{"formula": "Al₂PbGe₂O₈", "sg": "P2₁/c", "xc": "r²SCAN+rVV10", "bulk modulus [GPa]": 43}
{"formula": "Sm₂Se₃O₉", "sg": "P1̄", "xc": "r2SCAN", "bulk modulus [GPa]": 42}
{"formula": "cristobalite-type BAsO₄", "sg": "I4̄", "xc": "r2SCAN", "bulk modulus [GPa]": 58, "expt.": "bulk modulus = 49 GPa (powder, high-pressure X-ray diffraction)"}
{"formula": "AlRbO₂", "sg": "Fd3̄m", "xc": "r2SCAN", "bulk modulus [GPa]": 101}